[HSE06] NiMoF₆ [R-3]: calculated lowest direct bandgap = 2.340 eV, maximum local spin moment = 1.804 μ_B
[LDA] sodium bismuth sulfide [I4₁/amd], +1% uniaxial deformation along [110]: calculated lowest direct bandgap = 0.846 eV [expt.: NaBiS2 (alloy, Fm-3m): band gap = 1.4 eV (nanostructure, optical absorption)]
[MN12-SX] Cs₂InCl₅ [P4/mmm], +0.5% uniaxial deformation along [100]: calculated lowest direct bandgap = 3.828 eV
[optB88-vdW] FeAl₂ [Fddd]: calculated lowest direct bandgap = 0.747 eV
[optPBE-vdW] K₃AsP₂ [C2/c], +0.8% uniaxial deformation along [100]: calculated lowest direct bandgap = 0.663 eV
[HSE06] BaScSiF [P4/nmm]: calculated lowest direct bandgap = 1.417 eV
[MN15-L] CaB₂Te₄ [I4/m]: calculated lowest direct bandgap = 1.227 eV
[B3LYP] PdS₆Br₂ [P-1]: calculated lowest direct bandgap = 2.403 eV
[HSE06@PBE] GeSiO₄ [C222₁], (010) in-plane biaxial strain of +1%: calculated lowest direct bandgap = 6.316 eV
[optB88-vdW] red lead [Pbam], +1% (001) biaxial strain, out-of-plane dimension fixed: calculated lowest direct bandgap = 1.558 eV
[TM] Ca₁₀N₄SeS₃ [P1]: calculated lowest direct bandgap = 1.337 eV
[PBEsol] Sr₄CdS₅ [I4/m]: calculated lowest direct bandgap = 2.177 eV